Calculated properties

ZnGa<sub>2</sub>SiAs<sub>4</sub> (I-42m) was studied in r²SCAN+rVV10, where its cell volume per atom equals 21.9 Å3/atom.
As measured, RbTbS2 (R-3m) has a volume of 27.48 Å³/atom (293 K, diffraction). RbTbS<sub>2</sub> (R-3m) was studied in r²SCAN+rVV10, where its cell volume per atom equals 27.2 Å3/atom.
Zn<sub>5</sub>Se<sub>4</sub>S (R3m) was studied in r²SCAN+rVV10, where its cell volume per atom equals 21.8 Å3/atom.
In experiments on TiZn3 (Pm-3m), the volume is 15.20 Å³/atom (diffraction). Within r²SCAN, L12 TiZn<sub>3</sub> (no spin) is found to have a cell volume per atom of 14.6 Å3/atom.
Cu2Te (C2/m) was studied in r²SCAN+rVV10, where its cell volume per atom equals 18.7 Å3/atom.
AgZn<sub>2</sub>InPo<sub>4</sub> (I-42m) was studied in r²SCAN, where its cell volume per atom equals 34.5 Å3/atom.
Within r²SCAN, NeV<sub>8</sub>C<sub>6</sub> (Immm) (no spin) is found to have a cell volume per atom of 10.0 Å3/atom.
Sc3SnN2 (P63/mmc) was studied in r²SCAN, where its cell volume per atom equals 15.0 Å3/atom.